Q: What does TPSSh give for SrRuTeO6 [P312] (pressure: 20 GPa)?
A: The volume is 12.2 Å³ per atom.

Q: What does GGA-PBEsol give for RbTaSICl3 [P1]?
A: The volume is 31.0 Å³ per atom.

Task: estimate the Stillinger-Weber (force field) result for CdZn4SeTe4 [R3m] (biaxial ε∥ = +2.4%, (10-10) plane).
Answer: volume 28.9 Å³ per atom

Q: What does GGA-PBEsol give for La2ScAu [P4mm]?
A: The volume is 26.4 Å³ per atom.

Task: estimate the HSE result for Sc3GaAl2N6 [P3m1].
Answer: volume 12.5 Å³ per atom

Q: What does GGA-PBEsol give for SrBeSbH [P3m1] (-1.5% uniaxial strain along [0001])?
A: The volume is 18.3 Å³ per atom.

Q: What does PET-OMat-S (machine-learned potential) give for Ba3SrTa2O9 [P-3m1] (biaxial ε∥ = +1%, (0001) plane)?
A: The volume is 16.2 Å³ per atom.
Experiment gives unstrained Ba3SrTa2O9 (P63/mmc) a volume of 16.34 Å³/atom (diffraction).

Task: estimate the GFN1-xTB (tight binding) result for TiSi3C4 [Pmm2] (biaxial ε∥ = +0.5%, (001) plane).
Answer: volume 11.4 Å³ per atom

Task: estimate the optB86b-vdW result for Au5In [P-6m2].
Answer: volume 18.3 Å³ per atom

Q: What does PET-MAD-S 1.6 (machine-learned potential) give for Ba2Cu [C2/m]?
A: The volume is 40.1 Å³ per atom.

Task: estimate the MACE-MPA-0 (machine-learned potential) result for Ta2TiCo9 [P-3m1].
Answer: volume 12.0 Å³ per atom

Q: What does LAK give for B2NP [P-4m2] (pressure: 2 GPa)?
A: The volume is 8.7 Å³ per atom.